Calculated properties

- Ca2Ag [I4/mmm]: GGA-PBEsol density of states within about 0.2 eV of the Fermi energy 0.846 states/eV per atom, mean Fermi velocity ⟨v<sub>F</sub>⟩ 4.340 10⁵ m/s, G<sub>VRH</sub> 14.37 GPa, Hill-averaged Young's modulus 36.99 GPa, C<sub>11</sub> 49.95 GPa, C<sub>12</sub> 19.43 GPa
- barium arsenide (Ba<sub>2</sub>As) [I4/mmm]: r2SCAN meta-GGA volume per atom 38.1 Å³ per atom [measured: volume = 38.07 Å³/atom (diffraction)]
- Ag-Zn-Ga compound Ag<sub>2</sub>ZnGa<sub>2</sub> [P-3m1]: r2SCAN meta-GGA ρ<sub>0λ</sub> along c 13.12 10⁻¹⁶ Ω m²
- fluorite-type CoSi2 [Fm-3m], +6.75% shear strain between [110] and [001]: GFN1-xTB (tight binding) minimum optical phonon frequency ω<sub>min</sub> at the Γ point (imaginary modes negative) 298.8 cm^-1
- aluminum telluride (Al<sub>2</sub>Te<sub>3</sub>) [P3m1]: HSE06+D3(BJ) theoretical band gap E<sub>g</sub> 1.13 eV [measured: Al2Te3 (phase not stated): band gap = 2.4 eV]
- Hf<sub>3</sub>S<sub>2</sub>Se<sub>3</sub>Te [Cm]: DFT-LDA (remark: doubtful: it includes the strain energy of another functional's geometry) formation energy from the elements -1.24 eV/atom
- strontium aluminum oxide (SrAl<sub>2</sub>O<sub>4</sub>) [Pnma], at 10 GPa: GGA-PBEsol static relative permittivity 10.9
- calcium lanthanum palladium antimonide (CaLaPd<sub>2</sub>Sb<sub>2</sub>) [P-3m1], on the lattice of BaLaPd2Sb2: DFT-LDA density of states within about 0.2 eV of the Fermi energy 0.305 states/eV per atom
- Ti<sub>2</sub>Ni<sub>2</sub>GeSi [R3m], on the lattice of Ti2Pt2GeSi: HSE06 hybrid DFT average nearest-neighbor distance 2.527 Å, avg. NN distance at the Ni site (8 neighbors) 2.550 Å
- InSeI [C2/m]: SevenNet-l3i5+D3(BJ) (machine-learned potential) (remark: doubtful: it relaxed to a cell whose proportions differ from the given one's by over 8%) volume per atom 34.4 Å³ per atom [measured: InSeI (I41/a): volume = 36.45 Å³/atom (diffraction)]
- yttrium scandium vanadium oxide (YScV<sub>2</sub>O<sub>8</sub>) [I-4]: HSE06+BSE binding energy of the first direct exciton 1.077 eV, photon energy of the first optically allowed exciton resonance 3.468 eV, 589 nm refractive index with excitonic contributions included 2.333
- Ta-Cr-Cu compound Ta<sub>2</sub>CrCu [Fm-3m]: DFT-LDA formation energy from the elements 0.14 eV/atom
- potassium indium iodide (K<sub>3</sub>InI<sub>4</sub>) [I4/mmm], +1% uniaxial strain along [100]: r2SCAN meta-GGA volume per atom 44.4 Å³ per atom
- CrIn4 [Im-3m]: r2SCAN meta-GGA volume per atom 23.6 Å³ per atom
- Al<sub>4</sub>PAs<sub>2</sub>Sb [P-4m2]: GGA-PBEsol minimum optical phonon frequency ω<sub>min</sub> at the Γ point (imaginary modes negative) 62.60 cm^-1
- beryllium chloride (BeCl<sub>2</sub>) [I-42d]: HSE06 hybrid DFT theoretical band gap E<sub>g</sub> 7.91 eV
- zirconium niobium silicide (ZrNb<sub>2</sub>Si<sub>6</sub>) [C222]: MS1 density of states within about 0.2 eV of the Fermi energy 0.218 states/eV per atom
- barium copper sulfide (Ba<sub>2</sub>Cu<sub>3</sub>S<sub>5</sub>) [Cmmm], +1% biaxial strain in the (001) plane: N12 volume per atom 23.5 Å³ per atom
- iridium nickel silicide (IrNiSi) [P4<sub>2</sub>/mmc]: HSE06 hybrid DFT minimum optical phonon frequency ω<sub>min</sub> at the Γ point (imaginary modes negative) 128.9 cm^-1
- Cu<sub>3</sub>In<sub>3</sub>SiSe<sub>8</sub> [P-4], on the lattice of Cu3Ga3SiSe8: HSE06 hybrid DFT (remark: without LO-TO splitting) highest phonon wavenumber at q = 0 (without LO–TO splitting) 459 cm^-1
- Ti-Ir compound TiIr<sub>7</sub> [Fm-3m], +2% biaxial strain in the (001) plane, other dimensions held: OFR2 theoretical band gap E<sub>g</sub> 0.00 eV
- KGeBi [R3m]: PET-OMat-S (machine-learned potential) formation energy from the elements -0.17 eV/atom
- Sn<sub>3</sub>GeSi<sub>2</sub> [P-1]: GGA-PBEsol (remark: doubtful: it relaxed to a cell whose proportions differ from the given one's by over 8%) density of states within about 0.4 eV of the Fermi energy 0.102 states/eV per atom, Γ-point frequency of the computational cell's topmost phonon branch 398.5 cm^-1, energy of mixing ΔE<sub>mix</sub> (reference states: Ge<sub>2</sub>Si and Sn<sub>2</sub>Si, both in space group Imma) 9.417 meV/atom
- Ti<sub>4</sub>PN<sub>2</sub>S [P-6m2]: BEEF-vdW volume per atom 12.3 Å³ per atom
- α-Li<sub>2</sub>O, +4.5% uniaxial strain along [001], other dimensions held: PBEsol+D3(BJ) strain energy per atom 10.32 meV/atom, tension-positive uniaxial stress 9.162 GPa
- CdHg<sub>3</sub>Se<sub>2</sub>STe [Cm]: HSE06 hybrid DFT (remark: doubtful: the gap is so narrow that the bands may be inverted) m<sub>e</sub>* 0.03 m0
- CsCl-type CoSi [Pm-3m], -0.75% biaxial strain in the (001) plane: r2SCAN meta-GGA minimum optical phonon frequency ω<sub>min</sub> at the Γ point (imaginary modes negative) 295.9 cm^-1
- monoclinic ZrO2 [P21/c]: GGA-PBEsol theoretical minimum vertical band gap 3.627 eV [measured: smallest direct gap = 5.3 eV (monoclinic, electron energy loss spectroscopy)]
- SnSi4C5 [I-4m2]: r2SCAN meta-GGA a 3.169 Å, lattice parameter c 22.58 Å, density ρ 4.263 g/cm3, average nearest-neighbor distance 1.923 Å
- platinum sulfide (PtS<sub>2</sub>) [P6<sub>3</sub>mc], +1.6% biaxial strain in the (0001) plane: r²SCAN+D3(BJ) theoretical band gap E<sub>g</sub> 0.90 eV [measured: unstrained PtS2 (P-3m1): band gap = 0.95 eV (layer-type structure)]
- MgHg<sub>4</sub>S<sub>4</sub>Se [R3m], -1.6% biaxial strain in the (0001) plane: HSE06 hybrid DFT theoretical band gap E<sub>g</sub> 0.78 eV
- SrRuFeGe2 [F222, No. 22]: r2SCAN meta-GGA volume per atom 18.7 Å³ per atom